Crystal; Symmetry; Case; Functional; Result; experiment
D019 Fe3Ge; P63/mmc; -1.2% (0001) biaxial strain; LDA+SOC; "electronic DOS in a window of about ±0.2 eV centered on the Fermi energy 1.204 states/eV per atom; maximum local spin moment 1.770 Bohr magnetons; largest magnitude of the atomic orbital moment μ_L 0.049 Bohr magnetons"; unstrained Fe3Ge (hexagonal kagome, Mn3Sn type, P63/mmc): ordered moment 2 μB (for Fe)
W2Co2NiRh; C2; +1.6% (001) biaxial strain, out-of-plane dimension fixed; r²SCAN; "electronic DOS in a window of about ±0.2 eV centered on the Fermi energy 0.979 states/eV per atom; direction-averaged in-plane stress σ_ip (positive for tension) 9.954 GPa"; -
TiHf2TaSi4; Pmmm; uniaxial strain ε = -0.75% along [100]; r²SCAN; "electronic DOS in a window of about ±0.2 eV centered on the Fermi energy 0.488 states/eV per atom; ΔE vs. the undeformed cell 0.441 meV/atom; uniaxial stress (tension positive) -1.286 GPa"; -
Re6CoNi; P-6m2; -; r²SCAN; electronic DOS in a window of about ±0.2 eV centered on the Fermi energy 0.785 states/eV per atom; -